tetragonal Ir₂ZnGa (P4/mmm, #123) by HISS+SOC -> atomic volume 13.5 Å³/atom
monoclinic Cd₂Sn₂As₂BiSb (C2, #5) by PBEsol -> atomic volume 31.6 Å³/atom
cubic Ca₂AgCd (Fm3̄m, #225) by r2SCAN+SOC -> atomic volume 26.4 Å³/atom
LiZrIrGe (F-43m) by TM -> atomic volume 15.0 Å³/atom
orthorhombic silicon disulfide (Ibam, #72) by HSE06+D3 -> atomic volume 26.1 Å³/atom; vs experimental value: volume = 24.96 Å³/atom (diffraction)
hexagonal YCu₂Al₃ (P6/mmm, #191) by r2SCAN-L -> atomic volume 16.3 Å³/atom
orthorhombic ScGa₂AlN₄ (Cmmm, #65), under biaxial strain of +2% in the (010) plane by PET-MAD-S 1.6 (machine-learned potential) -> atomic volume 9.8 Å³/atom
orthorhombic Al₅N₂As₃ (Imm2, #44) by MACE-MPA-0 (machine-learned potential) (remark: doubtful: it relaxed to a cell whose proportions differ from the given one's by over 8%) -> atomic volume 17.0 Å³/atom
trigonal SiGe₄C (P3m1, #156) by GAM -> atomic volume 19.9 Å³/atom
tetragonal LaCu₂SiAs (I4mm, #107) by AM05 -> atomic volume 17.1 Å³/atom
cubic Co₇Al (Fm3̄m, #225) by PET-OMat-S (machine-learned potential) -> atomic volume 11.1 Å³/atom
trigonal silver fulminate (AgNCO) (R-3), at 8 GPa by PET-OMat-S+D3(BJ) (machine-learned potential) -> atomic volume 13.2 Å³/atom; vs experimental value: AgNCO (R-3) at ambient pressure: volume = 16.27 Å³/atom (diffraction)
monoclinic Li₂ThGeSe₂S₂ (P2/m, #10) by PBEsol -> atomic volume 21.5 Å³/atom
normal spinel copper(II) gallate by MACE-MPA-0 (machine-learned potential) -> atomic volume 10.7 Å³/atom
AlBN2 (P-4m2), -4.5% uniaxial strain along [100] by rVV10 -> atomic volume 8.0 Å³/atom
orthorhombic InGa₂N₂Sb (Imm2, #44) by BEEF-vdW -> atomic volume 19.9 Å³/atom
orthorhombic Mg₂CuPt₃Zn₆ (Imm2, #44) by r²SCAN -> atomic volume 15.8 Å³/atom
BaBiO2Cl (Cmcm) by LDA -> atomic volume 20.5 Å³/atom
orthorhombic SrCaZnAs₂ (Cmc2₁, #36) by PBEsol -> atomic volume 24.3 Å³/atom
orthorhombic Nb₃MoRu₂ (Cmmm, #65), under biaxial strain of -0.75% in the (001) plane by HSE06 -> atomic volume 15.6 Å³/atom
monoclinic ordered Pt₃Si₀.₅Ge₁.₅ (C2/m, #12) by r²SCAN -> atomic volume 15.9 Å³/atom
orthorhombic Pt₃Au₆ZnHg₂ (Cmm2, #35) by PET-OMat-S (machine-learned potential) -> atomic volume 17.7 Å³/atom
SrScAu2Ga2 (P-3m1) by BEEF-vdW -> atomic volume 22.5 Å³/atom
orthorhombic Ga₃AlP₂Sb₂ (Cmm2, #35), +4.5% strain applied along the [001] axis by rVV10+SOC -> atomic volume 26.0 Å³/atom